crystal, symmetry, system, method, result, experiment
ScInSnSe4, R3m, -, vdW-DF3-opt2, mass density 5.54 g/cm3; decomposition energy (negative if stable) 45 meV per atom, -
tetragonal La-Lu-Ga compound La₂Lu₆Ga, I4/mmm, -, r2SCAN, frequency of the lowest-lying optical mode 33 cm⁻¹; frequency of the highest optical mode at q = 0 neglecting LO–TO splitting 130 cm⁻¹; in-phase vibration frequency of La and its periodic replicas 64 cm⁻¹, -
orthorhombic strontium aluminum hydride (SrAlH₅), P2₁2₁2₁, -, r2SCAN+rVV10, calculated smallest valence-to-conduction band separation at the same k-point 4.17 eV, -
cubic ordered Nb₃Sn₀.₂₅Ge₀.₇₅ (312), Fm3̄, -, r2SCAN, work function 3.85 eV, -
hexagonal thallium magnesium oxide (Tl₂Mg₂O₅), P6₃/mmc, -, r2SCAN, atomic volume 14.0 Å3/atom, -
Zr6AlO, R-3, -, r2SCAN, heat of formation -0.83 eV/atom, -
rhombohedral Ta₂Tl₂CS₂, R3̄m, -, vdW-DF3-opt2, mass density 10.19 g/cm3; decomposition energy (negative if stable) 16 meV per atom; DOS(EF) 0.38 per eV per atom, -
rhombohedral Sn₂GeI₆, R3̄, carriers: holes, HSE06, mh* in the lightest direction (HSE06) 0.95 m0; mh* in the heaviest direction (HSE06) 1.19 m0; HSE06 hole DOS mass 1.73 m0; assured hole density-of-states effective mass (HSE06) 1.73 m0; HSE06 hole complexity factor 2.0; assured hole Fermi surface complexity factor (HSE06) 2.0, -
cubic titanium boride (TiB₁₂), Fm3̄m, -, r2SCAN, heat of formation -0.10 eV/atom, -
rhombohedral Ti₅Ge₂N₈, R3̄m, -, r2SCAN, atomic volume 10.5 Å3/atom, -
InGaAl5Sb5As2, P1, -, r2SCAN, mass density 4.57 g/cm3; decomposition energy (negative if stable) 33 meV per atom; cohesive energy of the solid 3.31 eV/atom, -
orthorhombic magnesium hafnium nitride (MgHf₂N₃), Pnma, -, r2SCAN, heat of formation -1.77 eV/atom, -
trigonal hafnium cadmium phosphide (HfCdP₂), P3m1, -, r2SCANh, atomic volume 21.8 Å3/atom, -
Sr2PdO3, Immm, -, r2SCAN, net magnetization 0.00 μ_B/atom, -
tetragonal In₂SiTe, I4̄2d, -, r2SCAN, heat of formation -0.17 eV/atom, -
orthorhombic Li₃AuZnAlAs₃, C222₁, -, HSE06, heat of formation -0.59 eV/atom, -
monoclinic Mo₂P₂O₁₁, Cm, -, r2SCAN+U, net magnetization 0.00 μ_B/atom, -
Mg9Be6O4N7F, P1, -, HSE06, heat of formation -1.71 eV/atom, -
monoclinic Zn-Ga compound ZnGa₇, Pm, spin-orbit: if heavy, isotropic Eliashberg theory in r2SCAN, isotropic Eliashberg Tc 0.2 K, -
orthorhombic gallium antimonide (Ga₉Sb₁₃), Amm2, -, HSE06, calculated smallest valence-to-conduction band separation at the same k-point 1.24 eV, -
orthorhombic zinc indium tin nitride (ZnIn₂SnN₄), Pmn2₁, -, "Meep, on r2SCAN+rVV10 with the gap of HSE06", wire-grid PER at 193 nm 46.5 dB; TM transmittance of the wire-grid polarizer at 193 nm 28 %, -
SrRhGa4Si2, P4/mmm, -, r2SCAN, atomic volume 18.6 Å3/atom, -
AgAlTe2, I-42d, temperature: 300, "Boltzmann equation in PET-MAD, on a structure that the potential relaxed and DFT didn't", "average κL at room temperature (MLIP, BTE) 2.39 W/(m·K); lattice thermal conductivity (LTC) along the highest-LTC direction, MLFF-based BTE, 300 K 2.44 W/(m·K); smallest principal value of the MLIP-based BTE lattice thermal conductivity tensor at room temperature 2.29 W/(m·K); highest-to-lowest directional ratio of lattice thermal conductivity κl at room temperature obtained by solving the BTE with a machine learning potential (MLP) 1.07; average lattice thermal conductivity without isotope scattering at room temperature from the Boltzmann transport equation with a machine-learned interatomic potential 2.41 W/(m·K); avg. phonon linewidth/frequency (300 K, BTE, ML potential) 1.79 %", -
orthorhombic GaAl₂BO₆, Pnma, -, r2SCAN, mass density 4.47 g/cm3; decomposition energy (negative if stable) 13 meV per atom; cohesive energy of the solid 6.15 eV/atom, -
orthorhombic sodium scandium titanium oxide (NaScTi₂O₆), Pmc2₁, -, PBE0, static relative permittivity 53.7, -
tetragonal gallium tin oxide (Ga₂Sn₂O₇), I4/m, -, r2SCAN, shear modulus 71 GPa; E 186 GPa, -
hexagonal Ba-Pr-Cu compound BaPr₃Cu₄, P6̄m2, -, r2SCAN+rVV10, heat of formation -0.10 eV/atom, -
cubic Pd-In-Sn compound Pd₂InSn (211), Fm3̄m, -, r2SCAN, work function 4.48 eV, -
cubic yttrium rhodium telluride (YRhTe), F4̄3m, -, r2SCAN+rVV10, mass density 7.81 g/cm3; decomposition energy (negative if stable) -50 meV per atom; cohesive energy of the solid 5.47 eV/atom, -
orthorhombic zinc gallium tin phosphide (ZnGa₂SnP₄), Pmn2₁, -, r2SCAN, compression modulus 80 GPa, -
spinel cobalt rhodite, -, -, r2SCAN+U, maximum magnetic moment on an individual atom 2.48 μB; magnetisation μ0M 0.00 T; E(lowest non-FM order) − E(FM) -6 meV per magnetic atom, "ordered moment = 3.11 μB (for Co, at 4 K, by neutron diffraction, on a powder)"
hexagonal hafnium beryllium boride (HfBeB), P6̄m2, -, r2SCAN+rVV10, "ħω_p,a 6.27 eV; plasma frequency along the b axis 6.27 eV; ωp,c 5.81 eV; ħω_p (largest principal component) 6.27 eV", -